DFT results

Formula & Symmetry & System & Functional & Remark & Result & measured \\
\hline
Au₂Pd & - & thin (001)-oriented layer, roughly 12 Å in thickness, outermost Au sites occupied by Cu & r²SCAN+SOC & - & work function 4.39 eV & - \\
AlBNSb & R3m & - & DFT (PBEsol) & - & formation energy -0.23 eV per atom & - \\
InP & - & (110) facet, 16.8 Å slab & DFT (PBE) & - & surface energy 0.60 J/m² & surface energy 0.86 J/m² ((110) face, fracture surface energy) \\
Al₄N₅Y & C2/m & (100) facet, 4.3 Å slab & DFT (PBEsol) & - & work function 5.05 eV & - \\
SnSiGe2 & P3m1 & - & GFN1-xTB (tight binding) & - & volume 25.3 Å³ per atom & - \\
orthorhombic NiGe & Pnma & (100) surface, 10.8 Å film & r2SCAN meta-GGA & - & density of states within about 0.2 eV of the Fermi level 0.428 states/eV per atom & - \\
Föppl-structure LiO & - & - & PBEsol+D3 & - & calculated smallest direct gap 1.991 eV & optical gap 3.0 eV (powder, 295 K, UV/Vis diffuse reflectance) \\
B₄ThW & Cmmm & tungsten-site manganese, 1 of 4 replaced & r²SCAN+rVV10 & - & density of states within about 0.4 eV of the Fermi level 0.262 states/eV per atom; spin polarisation near the Fermi level 24.16 %; net spin moment of the cell 3.146 μB; largest spin moment on one atom 3.140 μB & - \\
Hf₃SSe₅ & P31m & ultrathin sheet, 1-layer & r²SCAN+D3(BJ) & - & ionization potential 6.01 eV & - \\
ClRb & R3̄m & chlorine-site sulfur, doped at 1 in 16, biaxially strained by +1% in the (111) plane & DFT (PBE) & doubtful & largest spin moment on one atom 0.787 μB & - \\
Si₄TaTi₃ & Pmmm & tantalum-site tungsten, 1 of 4 replaced & DFT-LDA & doubtful: it includes the strain energy of another functional's geometry & substitution energy 0.63 eV & - \\
AlCoNbRu & P4mm & (110) facet, 4.3 Å slab & r2SCAN meta-GGA & doubtful & density of states within about 0.2 eV of the Fermi level 0.796 states/eV per atom & - \\
AuCoSi₂ & Pmc2₁ & (010) facet, 12.0 Å slab & DFT (PBE) & - & surface energy 1.33 J/m² & - \\
AlAsGa₂Sb₂ & Cm & - & DFT (PBE) & - & volume 27.9 Å³ per atom & - \\
AgPd₂Sn₂ & P3m1 & (112̄0) facet, 4.4 Å slab & DFT (PBEsol) & - & mean distance to the nearest neighbour 2.705 Å; distance between the film's outermost nuclei 2.425 Å; shortest distance between two atoms 2.676 Å & - \\
vacancy-ordered double perovskite Rb2SnBr6 & Fm-3m & (111) surface, 12.7 Å film & DFT (PBEsol) & - & calculated smallest direct gap 1.437 eV & - \\